With PBE+D4, we obtain for an isolated sheet of MgCl$_2$ (bilayer, parallel stacking, Cl above subsurface Cl) an E$_{vac}$ − E$_{CBM}$ of 2.3 eV.
Calculations on monoclinic SnZnCu$_2$Se$_2$S$_2$ in C2 (1/1 SL) with PW91 yield a V/N of 22 Å3/atom.
As measured, GaSb (F-43m) has a shear modulus of 35.4 GPa (zincblende, isotropic polycrystal average), a Young's modulus of 88 GPa (zincblende, isotropic polycrystal average), a C11 of 88.38 GPa, a C12 of 40.4 GPa (ZnS type, single crystal, adiabatic), a C44 of 43.2 GPa (300 K) and a Poisson's ratio of 0.248 (isotropic average of measured elastic constants). Calculations on zinc-blende GaSb with r2SCAN yield a polycrystalline shear modulus in the Voigt-Reuss-Hill approximation of 34.75 GPa, a Hill-averaged Young's modulus of 85.67 GPa, an elastic constant C$_{11}$ of 86.36 GPa, an elastic constant C$_{12}$ of 36.87 GPa, an elastic constant C$_{44}$ of 43.64 GPa and a VRH Poisson's ratio of 0.233.
With PBE+D2, we obtain for an isolated sheet of MoSe$_2$ (bilayer, 180° twist, Se above a hollow site) an IP of 5.1 eV.
Calculations on L10 NiPd in P4/mmm (1 + 1 superlattice) with revPBE (remark: doubtful: it includes the strain energy of another functional's geometry) yield a formation energy of 0.1 eV atom⁻¹.
With PBEsol, we obtain for tetragonal Pb$_4$GeCSn$_2$ in P$\bar{4}$m2 (2/2 SL) (remark: doubtful: differences from other cells or methods may come from unequal k-meshes, smearings or other settings) a density of states within about 0.4 eV of the Fermi energy of 0.429 states/eV per atom.
Calculations on monoclinic Ag$_2$ScLaO$_4$ in P2/c (2/2 SL) with r2SCAN yield an average distance from La to its 6 nearest neighbors of 2.414 Å and an average distance from Sc to its 6 nearest neighbors of 2.150 Å.
With PBE+D3(BJ), we obtain for an isolated sheet of WSSe (bilayer, 0° twist, Se atop S) a calculated E$_g$ (direct) of 1.153 eV.